First-principles data

| compound | symmetry | system | observed | theory | mean atomic volume [Å3/atom] |
|---|---|---|---|---|---|
| triclinic MoNbGaO₇ | P-1 | - | - | r²SCAN+rVV10 | 11.2 |
| In6O8(O2) | R-3 | - | - | r2SCAN | 12.9 |
| orthorhombic Mg₃SbP | Pba2 | - | - | r²SCAN+rVV10 | 25.1 |
| Rh3Te8 | R-3 | - | - | r2SCAN | 25.0 |
| rhombohedral Pa₅Se₄S | R-3m | spin-unpolarized | - | r2SCAN | 23.0 |
| monoclinic NbLaO₄ | - | - | volume 13.95 Å³/atom (diffraction) | PBEsol | 13.6 |
| monoclinic GaSn₂O₆B | Pc | - | - | r²SCAN+rVV10 | 11.5 |
| hexagonal Zn₅Fe₃Ti₄ | P-6m2 | - | - | PBEsol | 13.5 |